Q: What does r2SCAN+rVV10 give for AlGaO₃ [Pnma]?
A: The effective mass of electrons is 0.31 mₑ.

Task: estimate the PBE+D3(BJ) result for Au₂WS₄ [P-42m] (+3% axial strain along [110] at fixed cross-section).
Answer: average distance from each atom to its closest neighbor 2.331 Å, shortest center-to-vertex distance in the W coordination polyhedron 2.269 Å and largest W–ligand distance in the first coordination shell 2.270 Å

Task: estimate the GFN1-xTB (tight binding) result for W₂S₃Se [P-3m1] (remark: doubtful: it relaxed to a cell whose proportions differ from the given one's by over 8%).
Answer: theoretical lowest direct bandgap 1.220 eV

Q: What does PW91 give for Ni₃Au [Fm-3m]?
A: The DOS near E_F (about ±0.2 eV) is 1.425 states/eV per atom, the avg. Fermi velocity v_F is 2.107 10⁵ m/s, the near-E_F spin polarization is -71.01 % and the maximum local spin moment is 0.592 Bohr magnetons.

Q: What does DFT-PBEsol give for trigonal Li₂ZrF₆ ((0001) in-plane biaxial strain of +1%)?
A: The theoretical bandgap is 6.8 eV.

Q: What does r2SCAN+D3(BJ) give for Heusler AuCuZn2 [Fm-3m] (-1% uniaxial strain along [111])?
A: The DOS near E_F (about ±0.2 eV) is 0.232 states/eV per atom and the avg. Fermi velocity v_F is 14.25 10⁵ m/s.

Task: estimate the DFT-PBEsol result for Fe₇Ru [Im-3m].
Answer: V/N 12 Å3/atom

Q: What does DFT-PBEsol give for HfZrO₄ [Cmmm] (-0.8% strain applied along the [001] axis)?
A: The lowest optical phonon frequency at Γ (imaginary shown as negative) is 111.2 cm^-1, the average high-frequency dielectric constant is 4.923 and the static refractive index n(0) averaged over directions is 2.219.

Task: estimate the DFT-PBEsol result for NaNbO₃ [R3c].
Answer: V/N 12 Å3/atom
In the lab, it shows a volume of 11.93 Å³/atom (84 K, diffraction).

Task: estimate the DFT-PBEsol result for TiPtSe2Te2 [P-3m1] (at 3 GPa).
Answer: magnetic moment per atom 0.0 Bohr magnetons per atom

Task: estimate the DFT (r2SCAN) result for Hf₃Ti₃N₄ [R32] (pressurized to 8 GPa).
Answer: DOS near E_F (about ±0.2 eV) 0.379 states/eV per atom

Task: estimate the PBE0 result for K₂CuBiBr₆ [Fm-3m].
Answer: theoretical lowest direct bandgap 3.432 eV

Task: estimate the DFT-PBEsol result for Li₈HfO₆ [R-3] ((0001) in-plane biaxial strain of +2.4%).
Answer: (0001) out-of-plane strain -1.414 %

Task: estimate the DFT-PBE result for SiZr₃O₈ [P-4m2].
Answer: D_calc 5.386 g cm⁻³, average distance from each atom to its closest neighbor 1.991 Å, unit-cell parameter a 3.505 Å, lattice parameter c 10.79 Å and mean Si-site bond distance (CN = 4) 1.916 Å

Task: estimate the DFT (r2SCAN) result for Sn3Si5 [P-43m].
Answer: theoretical lowest direct bandgap 0.801 eV

Q: What does DFT-PBEsol give for LaLuIn2O6 [I-42m]?
A: The theoretical lowest direct bandgap is 2.188 eV.